First-principles data

PET-OMAD-S (machine-learned potential) gives ordered In0.25Al0.75As [P-43m, #215] a volume per atom of 24 A^3/atom. GGA-PBEsol predicts that CdGeN2 [R-3m] (remark: doubtful) has an average high-frequency dielectric constant of 10.47 and a n_∞ (orientational average) of 3.236. DFT-LDA predicts that body-centered cubic Mo (-1.6% (001) biaxial strain) has an in-plane ρ_0 × λ (⊥ c) of 5.648 10⁻¹⁶ Ω m² and a ρ_0 × λ (∥ c) of 5.574 10⁻¹⁶ Ω m². As measured, MgZnO2 (alloy, P63mc) has a band gap of 4.5 eV (film). HSE06@PBE gives MgZnO2 [P3m1] (+1.5% biaxial strain in the (0001) plane, other dimensions held) a calculated smallest direct gap of 3.497 eV. GGA-PBEsol predicts that TaWMoP3 [P-6, #174] has an in-plane ρ_0 × λ (⊥ c) of 20.30 10⁻¹⁶ Ω m², a ρ_0 × λ (∥ c) of 16.85 10⁻¹⁶ Ω m², a VRH Poisson's ratio of 0.249, a longitudinal wave velocity of the polycrystalline aggregate of 6.377 km/s, a transverse elastic wave velocity in the polycrystal of 3.688 km/s and a Debye temperature derived from elastic moduli of 498.5 K. Experimentally, LiF (Fm-3m) has a band gap of 14.2 eV. GW (G0W0@LDA) predicts that griceite (LiF) has a calculated band gap of 14.1 eV. Measurements on unstrained LaH2 (Fm-3m) find a resistivity of 30 μΩ cm (295 K). GGA-PBEsol gives cubic LaH2 ((001)-plane biaxial strain: -1.5%, cell clamped out of plane) an electron-phonon resistivity at 300 K of 15 μΩ cm. In experiments on GaTe (C2/m), the band gap is 1.65 eV (room-temperature photoluminescence peak). GGA-PBEsol predicts that rock salt GaTe [Fm-3m, #225] has a calculated band gap of 0.0 eV. As measured, LiI (Fm-3m) has a static permittivity of 16.85. GGA-PBEsol gives LiI [Fm-3m, #225] an ε(0) of 14. r²SCAN gives CoCuAl2 [Fm-3m, #225] an electronic density of states near the Fermi level (within about 0.2 eV) of 0.507 states/eV per atom, an average Fermi velocity of 5.613 10⁵ m/s, a G_H of 75.22 GPa, an E_Hill of 196.0 GPa, a second-order elastic constant C11 of 210.6 GPa and a second-order elastic constant C12 of 142.9 GPa. Experimentally, NaI (Fm-3m) has a = 6.46 Å (rock-salt (B1), 298 K) and a density of 3.6884 g/cm³ (260 K). GGA-PBEsol gives NaCl-type NaI a lattice parameter a of 6.392 angstrom, a density of 3.812 g cm⁻³ and a mean distance to the closest neighbouring atom of 3.196 angstrom. Measurements on RuAl (Pm-3m) find a bulk modulus of 208 GPa (polycrystal, experimental column of Table 8). DFT-LDA predicts that B2 RuAl [Pm-3m, #221] has a compression modulus of 234 GPa. GGA-PBEsol gives PtIn2 [Fm-3m, #225] a ΔE_f of -0.5 eV/atom. PET-OMAD-S (machine-learned potential) predicts that CuIr [P-6m2, #187] (remark: without LO-TO splitting) has a highest Γ-point phonon frequency of 246 cm⁻¹. GGA-PBEsol predicts that MoCu2Al [F-43m, #216] has a volume per atom of 13 A^3/atom. GGA-PBEsol predicts that NaBiSe2 [R-3m, #166] has an effective mass of electrons of 0.16 m₀. PET-OMAD-S (machine-learned potential) predicts that TaTiC2 [R-3m, #166] (remark: without LO-TO splitting) has a highest Γ-point phonon frequency of 713 cm⁻¹. r²SCAN gives body-centered cubic Rb an EPC constant λ of 0.097 and an electron mean free path at 300 K of 53.64 nm. GGA-PBEsol gives NbTiCN [P3m1, #156] a volume per atom of 11 A^3/atom. GGA-PBEsol predicts that delafossite AgInO2 [R-3m, #166] (+0.5% (0001) biaxial strain) has a second-order elastic constant C33 of 314.0 GPa, a second-order elastic constant C44 of 11.54 GPa, an E_strain of 0.267 meV per atom, an average in-plane stress (tensile positive) of 0.959 GPa and a VRH Poisson's ratio of 0.381. GGA-PBEsol gives ordered In0.5Ga0.5P [P3m1, #156] (+3.6% uniaxial deformation along [0001]) a lattice parameter a of 3.956 angstrom, a c of 6.829 angstrom, a density of 4.422 g cm⁻³, a mean distance to the closest neighbouring atom of 2.433 angstrom, a shortest Ga nearest-neighbour distance of 2.404 angstrom and a first-shell Ga bond distance (max.) of 2.419 angstrom. SevenNet-0 (machine-learned potential) predicts that AlSb [F-43m] (-1.5% uniaxial strain along [110]) has an E_strain of 1.080 meV per atom and a uniaxial stress (tension positive) of -0.772 GPa. GLLB-SC predicts that In2AlN3 [P-3m1, #164] (+2.4% axial strain along [0001] at fixed cross-section) has a harmonic mean of the directional hole effective masses of 0.741 m₀. Experiment gives unstrained CaS (Fm-3m) a smallest direct gap of 5.3 eV. GW (G0W0@PBE) gives rock-salt CaS [Fm-3m] (+1.6% biaxial strain in the (111) plane, other dimensions held) a calculated smallest direct gap of 5.037 eV.